MgZnO2 (R3m, rhombohedral), ε_biax = -1.2% in the (0001) plane by PBE0 -> theoretical smallest direct gap 4.111 eV; vs expt.: MgZnO2 (alloy, P63mc): band gap 4.5 eV (film)
hcp Rh (P63/mmc), +2.4% uniaxial strain along [11-20], other dimensions held by DFT (PBE) -> theoretical band-gap energy 0.00 eV; vs expt.: unstrained Rh (phase not stated): band gap 0 eV (a metal, no gap)
SnMgSiGeN4 (Cm, monoclinic), (001) biaxial strain, ε∥ = +2%, ε⊥ = 0 by DFT (PBEsol) -> ΔE vs. the undeformed cell 8.464 meV per atom, mean biaxial stress (tension positive) 5.366 GPa
InAlPSb (R3m, rhombohedral) by r2SCAN+rVV10 -> DOS within ~0.2 eV of EF 0.393 states/eV per atom
AlB2As3 (P-6m2) by PBEsol+D3(BJ) (remark: doubtful: it includes the strain energy of another functional's geometry) -> heat of formation 0.32 eV atom⁻¹
CuFeRh2F12 (P-1, triclinic) by PET-OMat-S (machine-learned potential) -> GH 28.28 GPa, VRH-averaged elastic modulus E 67.31 GPa
ZrSnTe (P4/nmm, tetragonal) by DFT-LDA -> bulk modulus B0 98 GPa
Na3SbS4 (I-43m), at 2 GPa by DFT (PBE) -> orientationally averaged effective hole mass (harmonic average) 0.908 m₀